DFT results

Crystal	Space group	observed	Theory	Result
Ba4B11O20F	#36	a = 18.811, b = 10.715, c = 8.603 Å (296 K, diffraction, on the paper's own axes)	HSEsol	a 18.734 Å; cell length b 10.640 Å; unit-cell parameter c 8.581 Å
calcite-type GaBO3	-	a = 4.566, c = 14.176 Å (100 K, diffraction)	PBE0	a 4.567 Å; unit-cell parameter c 14.230 Å
perovskite KNiF3	Pm-3m	a = 4.018 Å (cubic perovskite)	BEEF-vdW	a 4.111 Å
B3 BeSe	-	a = 5.13 Å (sphalerite)	PBE+D3	a 5.109 Å
Heusler FeCo2Si	-	a = 5.64 Å (L2_1 Heusler, powder X-ray diffraction)	PBE+D3	a 5.566 Å
NiHoSb	#216	a = 6.262 Å (powder)	r2SCAN0	a 6.259 Å
Tl-2212 (Cu2CaBa2Tl2O8)	-	a = 3.85, c = 29.318 Å (Tl2212)	DFT-HSE06	a 3.867 Å; unit-cell parameter c 29.958 Å
NiCeC2	#38	a = 3.875, b = 4.548, c = 6.16 Å (orthorhombic NiCeC2-type, 300 K, Amm2 setting, powder XRD, on the paper's own axes)	r2SCAN+rVV10	a 3.846 Å; cell length b 4.496 Å; unit-cell parameter c 6.029 Å
Ba4Ru3O10	Cmce	a = 5.782, b = 13.279, c = 13.088 Å (300 K, neutron powder diffraction, on the paper's own axes)	optB88-vdW	a 5.782 Å; cell length b 13.308 Å; unit-cell parameter c 13.117 Å
Cu12Sb4S13	#217	a = 10.34 Å (tetrahedrite)	RPBE	a 10.545 Å
xenotime YPO4	#141	a = 6.88, c = 6.03 Å (xenotime)	PBE+D3	a 6.910 Å; unit-cell parameter c 6.040 Å
K3B6O10Br	#160	a = 10.115, c = 8.859 Å (293 K, diffraction)	DFT-HSE06	a 10.109 Å; unit-cell parameter c 8.981 Å
MgAgAs-type PdErSb	-	a = 6.472 Å (single crystal, single-crystal X-ray diffraction)	r2SCANh	a 6.505 Å
Ba6Al4B14O33	#2	-	r2SCAN0	a 6.992 Å; cell length b 13.873 Å; unit-cell parameter c 14.688 Å; α 86.71 °; β 88.99 °; γ 83.50 °
fluorite CaF2	-	a = 5.453 Å (single crystal)	DFT-r2SCAN	a 5.435 Å
CaV2O6	C2/m	a = 10.063, b = 3.674, c = 7.04 Å (powder, synchrotron X-ray diffraction, on the paper's own axes)	DFT-PBEsol	a 10.460 Å; cell length b 3.616 Å; unit-cell parameter c 7.165 Å; β 101.85 °
CdTm2S4 thiospinel	-	a = 11.1 Å (spinel)	BEEF-vdW	a 11.223 Å
modified-fluorite RuO2	-	a = 4.859 Å (time-of-flight neutron powder diffraction)	SCAN	a 4.849 Å
B2 AuCs	-	a = 4.262 Å (CsCl type)	optB86b-vdW	a 4.219 Å
α-MgH2	P42/mnm	a = 4.518, c = 3.021 Å (rutile, powder, synchrotron XRD)	HSE06+D3	a 4.404 Å; unit-cell parameter c 2.968 Å
marcasite FeTe2	-	a = 5.26 Å (ε, oP6, on the paper's own axes)	DFT-r2SCAN	a 5.246 Å; cell length b 6.246 Å; unit-cell parameter c 3.880 Å
Sn2ZnNa2S6	#43	a = 12.951, b = 23.58, c = 7.285 Å (293 K, diffraction, on the paper's own axes)	DFT-r2SCAN	a 13.058 Å; cell length b 23.703 Å; unit-cell parameter c 7.329 Å
tetragonal FeTe	P4/nmm	a = 3.826, c = 6.292 Å (powder XRD)	DFT (LDA)	a 3.660 Å; unit-cell parameter c 6.062 Å
Pb5Ge3O11	#143	a = 10.19, c = 10.624 Å (diffraction)	r2SCAN+rVV10	a 10.174 Å; unit-cell parameter c 10.630 Å